Experimentally, BaSi2 (Pnma) has a smallest direct gap of 1.39 eV (film, 500 nm, 295 K, direct absorption edge from photocurrent spectrum). HSE06 gives orthorhombic BaSi2 a computed direct band gap of 1.486 eV. Measurements on Cs2Te (Pnma) find a formation enthalpy of -361.42 kJ/mol (solution calorimetry). LDA gives orthorhombic Cs2Te in #62 a ΔEf of -1.2 eV/atom. HSE06 predicts that tetragonal SrIrGa3 in #107 has a density of states N(E) averaged over approximately EF ± 0.2 eV of 0.432 states/eV per atom. SevenNet-l3i5 (machine-learned potential) gives orthorhombic Co2RhNi3Sc6 in #71 an incompressibility of 122 GPa. HSE06 gives hexagonal RhIn in #194 (with the lattice vectors of PdIn) (remark: doubtful) a Fermi-surface average of vF of 3.975 10⁵ m/s. LDA gives monoclinic Pb7S2Se2Te3 in #12 a ΔEf of -0.5 eV/atom. PET-MAD-S 1.6+D3(BJ) (machine-learned potential) predicts that orthorhombic B4PAsSb2 in #38 (biaxially strained by -1.5% in the (010) plane) has an average κL at 300 K of 171.4 W/m·K and a κl,avg (300 K, no isotope scattering) of 201.9 W/m·K. AM05 predicts that triclinic RbTlIn2Se2 in #2 (remark: doubtful: it includes the strain energy of another functional's geometry) has a RbInSe–TlInSe mixing energy (Cmcm endmembers as reference) of -9.947 meV per atom. r2SCAN predicts that cubic BaAlZn2 in #225 (remark: doubtful) has a density of states N(E) averaged over approximately EF ± 0.2 eV of 0.333 states/eV per atom. r2SCAN predicts that monoclinic PbSi4O9 in #5 (remark: without LO-TO splitting) has a top zone-centre optical mode of 1065 cm^-1. N12 gives cubic AuSbSn in #216 (remark: without LO-TO splitting) a top zone-centre optical mode of 99 cm^-1. HISS predicts that NaLiHgSiSe4 in I-4 has a polycrystalline longitudinal sound velocity of 3.399 km/s, a vt (polycrystal) of 1.612 km/s and a Debye temperature derived from elastic moduli of 182.8 K. BLYP predicts that cubic NiAlIn in #216 (remark: doubtful) has a density of states N(E) averaged over approximately EF ± 0.4 eV of 0.437 states/eV per atom. r2SCAN predicts that monoclinic Cs2Li3At5 in #12 has an effective mass of electrons of 0.26 m_e. r2SCAN predicts that trigonal Co5IrNi3 in #157 has a cell volume per atom of 11 Å^3/atom. evGW0@r²SCAN gives orthorhombic HfZr2TiO8 in #35 a computed bandgap of 4.8 eV.